{"formula": "tantalum platinum selenide TaPt2Se6", "sg": "C2/m", "xc": "rev-vdW-DF2", "N(E) within ~0.2 eV of EF [states/eV per atom]": 0.474}
{"formula": "Ge2SiN4", "sg": "P21/m", "xc": "MACE-MPA-0 (machine-learned potential)", "enthalpy of formation [eV atom⁻¹]": -0.46}
{"formula": "CsLuC2O6", "sg": "C2/c", "xc": "SevenNet-0 (machine-learned potential)", "Hill shear modulus [GPa]": 13.62, "Young's modulus E in the Hill approximation [GPa]": 36.49, "νH": 0.340, "polycrystalline longitudinal sound velocity [km/s]": 3.560, "S-wave velocity of the polycrystalline material [km/s]": 1.753, "Debye temperature derived from elastic moduli [K]": 232.4}
{"formula": "barium strontium titanium oxide BaSrTi2O6", "sg": "Pm", "case": "+2.4% (100) biaxial strain", "xc": "DFT-PBEsol", "strain energy [meV atom⁻¹]": 8.992, "half-trace of the in-plane stress tensor (compression negative) [GPa]": 5.073}
{"formula": "ordered GeS0.5Se0.5", "case": "ultrathin sheet, uniaxial ΔL/L0 = +1% along the in-plane direction orthogonal to a shortest lattice vector", "xc": "DFT (LDA)", "strain energy [meV atom⁻¹]": 0.187, "2D uniaxial stress σ (positive in tension) [N/m]": 0.213}
{"formula": "K3Br2I", "sg": "I4/mmm", "xc": "MACE-MPA-0 (machine-learned potential)", "lowest ω_opt(Γ) (< 0 if imaginary) [cm^-1]": 32.02}
{"formula": "tungsten sulfide WS3", "sg": "P6/mmm", "xc": "DFT (LDA)", "remark": "doubtful", "total-energy difference E − E_P4/nmm [meV atom⁻¹]": -18.74}
{"formula": "LaIr3GeSi", "sg": "P6/mmm", "xc": "DFT-r2SCAN", "N(E) within ~0.4 eV of EF [states/eV per atom]": 0.276}
{"formula": "tantalum tungsten nitride Ta2WN3", "sg": "R32", "xc": "DFT (LDA)", "N(E) within ~0.2 eV of EF [states/eV per atom]": 0.343, "Hill shear modulus [GPa]": 229.3, "Young's modulus E in the Hill approximation [GPa]": 576.6, "elastic stiffness c11 [GPa]": 694.6, "elastic stiffness c12 [GPa]": 224.9, "elastic stiffness c13 [GPa]": 223.7}
{"formula": "lanthanum nickel germanide LaNi2Ge2", "sg": "I4/mmm", "xc": "DFT-r2SCAN", "N(E) within ~0.2 eV of EF [states/eV per atom]": 0.749}
{"formula": "LaZrNO2", "sg": "Pmma", "xc": "DFT-PBE", "mean atomic volume [Å³/atom]": 14.6}
{"formula": "lanthanum bismuth iron oxide LaBi2FeO6", "sg": "R3", "xc": "DFT-PBE", "mean atomic volume [Å³/atom]": 15.7}
{"formula": "intermetallic RbAu4In2", "sg": "I4/mcm", "case": "under uniaxial strain of +0.8% in the [001] direction", "measured": "unstrained RbAu4In2 (I4/mcm): volume 23.06 Å³/atom (293 K, diffraction)", "xc": "DFT-PBEsol", "mean atomic volume [Å³/atom]": 23.0}
{"formula": "MoSiAs", "sg": "P4/nmm", "xc": "DFT-r2SCAN", "lowest ω_opt(Γ) (< 0 if imaginary) [cm^-1]": 125.1}
{"formula": "1T-HfS2", "sg": "P-3m1", "case": "+2.25% shear strain between [1-100] and [11-20]", "xc": "PET-OMAD-S+D3(BJ) (machine-learned potential)", "lowest ω_opt(Γ) (< 0 if imaginary) [cm^-1]": 152.8}
{"formula": "potassium gold zirconium sulfide KAuZrS3", "sg": "Cmcm", "xc": "LAK", "theoretical band gap [eV]": 1.02}
{"formula": "barium zirconium titanium oxide Ba2ZrTiO6", "sg": "P4/mmm", "case": "[001]–[110] shear strain: +4.5%", "xc": "DFT-PBE", "me* [m₀]": 0.61}
{"formula": "Cd3Sn2Se2Te3", "sg": "I4mm", "case": "at p = 2 GPa", "xc": "DFT-r2SCAN", "N(E) within ~0.2 eV of EF [states/eV per atom]": 0.172}
{"formula": "ScHO2", "sg": "Cmc21", "case": "at p = 2 GPa", "xc": "rev-vdW-DF2", "remark": "doubtful", "me* [m₀]": 1.70}
{"formula": "IrPtCuAl3", "sg": "Pmmm", "xc": "DFT-PBE", "remark": "doubtful: it includes the strain energy of another functional's geometry", "enthalpy of formation [eV atom⁻¹]": -0.41}
{"formula": "Cs2Pb2Cl3Br3", "sg": "Cm", "case": "-1.6% (100) biaxial strain", "measured": "unstrained CsPbBr1.5Cl1.5 (alloy, Pnma): band gap 2.6 eV (diffuse reflectance)", "xc": "HSE06@PBE", "theoretical minimum direct band gap [eV]": 1.890}
{"formula": "hexagonal La2O2S", "case": "+0.75% (0001) biaxial strain", "xc": "DFT-PBE", "remark": "doubtful", "static dielectric constant ε0": 18.0}
{"formula": "intermetallic MnFeNi2", "sg": "Pmmm", "case": "+2% (001) biaxial strain", "xc": "LDA (VWN)", "net magnetization [μB per atom]": 0.00}
{"formula": "titanium chromium nitride Ti2CrN3", "sg": "C2/m", "xc": "DFT-PBEsol", "mean atomic volume [Å³/atom]": 8.9}
{"formula": "NiO", "sg": "Fm-3m", "xc": "DFT-PBE", "remark": "doubtful", "N(E) within ~0.2 eV of EF [states/eV per atom]": 0.945, "mean Fermi velocity ⟨vF⟩ [10⁵ m/s]": 4.106}
{"formula": "tantalum vanadium oxide TaVO5", "sg": "Pmn21", "xc": "DFT-HSE06", "theoretical band gap [eV]": 3.09}
{"formula": "Cu5S3Se2", "sg": "R3m", "xc": "DFT-PBE", "enthalpy of formation [eV atom⁻¹]": -0.15}
{"formula": "rocksalt TiC", "sg": "Fm-3m", "measured": "melting point 3017 °C (NaCl type)", "xc": "DFT-r2SCAN", "N(E) within ~0.2 eV of EF [states/eV per atom]": 0.129, "melting point [K]": 3286}
{"formula": "ZnGePSb", "sg": "I212121", "xc": "DFT-HSE06", "remark": "doubtful: the step to a band edge, which was taken from another method's bands, may not hold here", "theoretical minimum direct band gap [eV]": 0.775}
{"formula": "potassium tantalum niobium oxide K2TaNbO6", "sg": "P4/mmm", "xc": "PET-OMat-S (machine-learned potential)", "mean atomic volume [Å³/atom]": 13.2}
{"formula": "In3GaSe2S2", "sg": "P3m1", "case": "+1.5% biaxial strain in the (0001) plane", "xc": "DFT (LDA)", "remark": "doubtful: the gap is so narrow that the bands may be inverted", "me* [m₀]": 0.17}
{"formula": "hafnium tungsten silicide HfWSi4", "sg": "Amm2", "xc": "MACE-MPA-0 (machine-learned potential)", "remark": "without LO-TO splitting", "maximum zone-center phonon frequency (no LO-TO splitting) [cm^-1]": 395}